DFT results

| Compound | Symmetry | System | experiment | Functional | Remark | Top optical phonon [cm⁻¹] |
|---|---|---|---|---|---|---|
| ZnAl2S4 | Fd-3m | - | - | DFT (PBE) | without LO-TO splitting | 427 |
| SnSiGe2 | P-4m2 | -2% uniaxial strain along [100] | - | DFT (PBE) | without LO-TO splitting | 355 |
| tetragonal Pb2SnTiO6 | #123 | - | - | MACE-MPA-0 (machine-learned potential) | without LO-TO splitting | 704 |
| cubic Fe3Si | #225 | - | - | PET-OMat-S (machine-learned potential) | without LO-TO splitting | 337 |
| InGa2P2As | I-4m2 | - | - | PET-OMat-S (machine-learned potential) | without LO-TO splitting | 335 |
| tetragonal PdAg3 | #139 | under uniaxial strain of +3% in the [001] direction | - | PET-OMat-S (machine-learned potential) | without LO-TO splitting | 166 |
| c-BN | - | - | highest zone-centre phonon 1055 cm⁻¹ (zinc blende, UV Raman) | DFT (PBE) | without LO-TO splitting | 1028 |
| monoclinic Ga5AlAs6 | #8 | - | - | PET-OMat-S (machine-learned potential) | without LO-TO splitting | 350 |
| hexagonal ThHg2 | #194 | -2.4% equibiaxial strain in (10-10) | - | DFT (PBEsol) | without LO-TO splitting | 137 |
| tetragonal ZrNbCN | #123 | - | - | DFT (r2SCAN) | without LO-TO splitting | 577 |
| NbAlN | P4/nmm | - | - | PET-OMAD-S (machine-learned potential) | without LO-TO splitting | 640 |
| cubic Na2O | #225 | - | - | DFT (PBE) | without LO-TO splitting | 268 |
| CdZnSe2 | R3m | +3% biaxial strain in the (0001) plane, other dimensions held | - | DFT (PBEsol) | without LO-TO splitting | 197 |
| B1 ZrN | - | +2.4% equibiaxial strain in (001) | - | AM05 | without LO-TO splitting | 515 |
| cubic TiSiO4 | #216 | applied [110]–[001] shear of +1.2% | - | DFT (PBE) | without LO-TO splitting | 1052 |
| AlB2-type HfB2 | #191 | +2.4% equibiaxial strain in (0001) | - | PW91 | without LO-TO splitting | 703 |